Crystal & Space group & Case & experiment & Method & Remark & Result \\
\hline
rhombohedral BeGeS$_{3}$ & R3m, rhombohedral & -2.4% biaxial strain in (0001), no Poisson relaxation & - & PBEsol & - & theoretical smallest direct gap 1.049 eV \\
rhombohedral Mo$_{4}$TiN$_{5}$ & R$\bar{3}$m, rhombohedral & - & - & PBEsol & - & energy of formation -0.65 eV per atom \\
antarcticite (CaH$_{12}$O$_{6}$Cl$_{2}$) & - & - & volume = 10.11 Å³/atom (diffraction) & SevenNet-l3i5 (machine-learned potential) & - & volume 10.4 Å³ per atom \\
RbCuPb2Cl6 & P4/mmm & - & - & LDA & - & mean electron mass 0.43 electron masses \\
trigonal CdHgSTe & P3m1, trigonal & +2% biaxial strain in (0001), no Poisson relaxation & - & PBEsol & - & energy relative to the unstrained cell 6.873 meV/atom; mean in-plane stress, positive in tension 1.901 GPa \\
rhombohedral TiAl$_{3}$O$_{6}$ & R3, rhombohedral & - & - & r2SCAN & - & density of states within about 0.2 eV of the Fermi level 0.418 states/eV per atom; spin polarisation near the Fermi level 100 %; largest spin moment on one atom 0.699 μB \\
rock-salt ZnO & Fm-3m & - & bulk modulus = 191 GPa (powder, 300 K, X-ray P-V-T Birch-Murnaghan fit) & LDA & - & bulk modulus 210 GPa \\
Bi$_{2}$S$_{3}$ & - & 2D form & - & r2SCAN & - & hole mass (harmonic mean over directions) 0.972 m_e \\
zincblende AlP & F$\bar{4}$3m, cubic & - & smallest direct gap = 3.6 eV (298 K, at zone centre) & GW (G0W0 from PBE) & - & theoretical smallest direct gap 4.123 eV \\
monoclinic CdInS$_{2}$Cl & P2/m, monoclinic & - & - & LDA & - & volume 22.6 Å³ per atom \\
stishovite (SiO2) & P42/mnm & - & highest zone-centre phonon = 966.2 cm⁻¹ (Raman) & PBEsol & without LO-TO splitting & top optical phonon 926 cm⁻¹ \\
hexagonal BaZrSe$_{3}$ & - & - & - & r2SCAN+SOC & doubtful: it includes the strain energy of another functional's geometry & energy of formation -1.88 eV per atom \\
Mg2HgIn2Ga & Pm & - & - & LDA & - & energy of formation -0.15 eV per atom \\
monoclinic Ga$_{2}$GeSiO$_{7}$ & Cm, monoclinic & - & - & PBEsol & - & mean electron mass 0.32 electron masses \\
monoclinic Ba$_{2}$Mg$_{2}$MnF$_{10}$ & C2/m, monoclinic & - & - & PBE+U & - & net moment 0.00 μB per atom \\
trigonal GaAlSb$_{2}$ & P3m1, trigonal & +0.5% strain applied along the [1$\bar{1}$00] axis & - & LDA & - & energy relative to the unstrained cell 0.171 meV/atom; uniaxial stress, positive in tension 0.424 GPa \\
hexagonal W$_{3}$MoS$_{8}$ & P$\bar{6}$m2, hexagonal & biaxial ε$_{∥}$ = -2.25%, (0001) plane & Mo0.25W0.75S2 (alloy, P63/mmc): optical gap = 1.9 eV (1 layer, reflectance contrast at room temperature) & LDA & - & theoretical smallest direct gap 1.785 eV \\
rhombohedral SiZrO$_{4}$ & R$\bar{3}$m, rhombohedral & - & SiZrO4 (amorphous): band gap = 6.0 eV & PBE0@PBE & - & theoretical band gap 4.03 eV \\
tetragonal Mn$_{2}$Co$_{3}$Ni$_{3}$ & P$\bar{4}$m2, tetragonal & - & - & PBE & - & lattice constant a 3.563 Å; lattice constant c 6.983 Å; density 8.665 g/cm³; mean distance to the nearest neighbour 2.484 Å \\
WMo3 & C2/m & -1.5% biaxial strain in the (010) plane & - & r2SCAN & - & density of states within about 0.2 eV of the Fermi level 0.525 states/eV per atom; energy relative to the unstrained cell 11.50 meV/atom; mean in-plane stress, positive in tension -7.676 GPa \\
cubic SnS & Fm$\bar{3}$m, cubic & in the unit cell of PbS & - & PBE & - & mean distance to the nearest neighbour 3.000 Å; mean distance from the Sn site to its 6 nearest neighbours 3.000 Å \\
orthorhombic Fe$_{3}$Ni$_{2}$ & Fmmm, orthorhombic & - & - & PBEsol & - & energy of formation 0.02 eV per atom \\
monoclinic Sn$_{3}$SeTe$_{2}$ & C2/m, monoclinic & +0.8% strain applied along the [010] axis & - & PET-MAD-S 1.6 (machine-learned potential) & - & volume 30.9 Å³ per atom \\
tetragonal Cr$_{4}$MnFeB$_{4}$ & P4/m, tetragonal & - & - & PBEsol & - & net moment 0.30 μB per atom \\